Task: estimate the mTASK result for AgLuO2 (space group P6_3/mmc) (+3.38% shear strain between [0001] and [1-100]).
Answer: calculated band gap 3.28 eV

Task: estimate the HSE06 result for Z phase (CrTaN).
Answer: density of states within about 0.2 eV of the Fermi level 0.250 states/eV per atom

Task: estimate the DD-r2SCANH result for AgH2OCl (space group Pmma) (+2% biaxial strain in the (001) plane, other dimensions held).
Answer: calculated band gap 4.32 eV

Q: What does HISS give for CoV11 (space group Immm) (+2.4% uniaxial strain along [001])?
A: The calculated band gap is 0.00 eV.

Q: What does GFN1-xTB (tight binding) give for ordered Mo0.25W0.75S2 (space group Imm2) (-1.5% uniaxial strain along [100])?
A: The hole mass (harmonic mean over directions) is 1.011 m_e.

Task: estimate the M06-HF result for stannite Cu2ZnSiTe4 (space group I-42m).
Answer: calculated band gap 5.80 eV
Experimentally, it has a band gap of 1.47 eV (tetragonal).

Q: What does rSCAN give for TiZnBr6 (space group R-3) (remark: doubtful: it includes the strain energy of another functional's geometry)?
A: The formation energy is -1.25 eV per atom.

Q: What does PBEsol give for Ga4SbBi3 (space group R3m)?
A: The volume is 30.9 Å³ per atom.

Task: estimate the PBEsol result for Cd3Rh2 (space group P-3m1).
Answer: lowest optical phonon at the zone centre (negative if imaginary) 92.86 cm⁻¹

Task: estimate the LDA result for Br (space group C2/m).
Answer: volume 29.6 Å³ per atom
In experiments on Br (Cmce), the volume is 32.57 Å³/atom (123 K, diffraction).

Q: What does r2SCAN give for C15 TaCo2 (space group Fd-3m)?
A: The lattice constant a is 6.754 Å, the density is 12.88 g/cm³ and the mean distance to the nearest neighbour is 2.525 Å.
Experimentally, it has a = 6.761 Å (C15, 298 K). Experimentally, TaCo2 (α, MgZn2 type, P63/mmc) has a density of 12.73 g/cm³ (X-ray density, X-ray diffraction).

Task: estimate the r2SCAN result for Mn5C3 (space group I4/mcm).
Answer: Poisson's ratio (Hill average) 0.315, longitudinal speed of sound in a polycrystal 8.478 km/s, transverse speed of sound in a polycrystal 4.410 km/s and elastic Debye temperature 731.9 K